Calculated properties

[r2SCAN meta-GGA] V₆O₁₃ (Fmmm) (remark: the magnetic order is undecided): magnetic moment = 0.00 Bohr magnetons per atom
[r2SCAN meta-GGA] Sc₂ReIr (Fm3̄m): mean atomic volume = 16.7 Å³/atom
[r2SCAN meta-GGA] Ti3Mn3GeAs2 (P-62m): formation enthalpy = -0.70 eV per atom
[GGA-PBE] Fe₂CoB (I4̄): mean atomic volume = 9.6 Å³/atom
[r²SCAN+rVV10] Gd₄C₂Cl₅ (Immm): formation enthalpy = -1.92 eV per atom
[r²SCAN+rVV10] Ag₂SnTe₂ (R3̄m): magnetic moment = 0.00 Bohr magnetons per atom
[r2SCAN meta-GGA] CsAlF₄ (C2/c): mean atomic volume = 18.4 Å³/atom; vs expt.: CsAlF4 (P-62m): volume 16.12 Å³/atom (diffraction)
[r²SCAN+U] Ni2MoO5 (I41/amd): max. AM spin splitting = 0.17 eV, average altermagnetic (AM) splitting of opposite-spin bands = 0.031 eV, E(lowest non-altermagnetic order) − E(lowest altermagnetic order) = 9.3 meV per magnetic atom
[r²SCAN+rVV10] K₂Ni(CO₃)₂ (R3̄m): largest atomic magnetic moment = 1.70 Bohr magnetons, saturation magnetization = 0.00 T, ferromagnetic stabilization energy relative to the lowest competing magnetic order = -17 meV per magnetic atom
[r²SCAN+U] BaCoIO₆ (C2/m): ρ = 5.44 g/cm^3, formation energy with respect to competing phases = 190 meV/atom
[GGA-PBE] TiTaB4 (P6/mmm): mean atomic volume = 8.9 Å³/atom
[r2SCAN meta-GGA] K₂Zn₆O₇ (P4₂/mnm): ρ = 4.98 g/cm^3, formation energy with respect to competing phases = 5 meV/atom, cohesive energy E_c = 3.63 eV per atom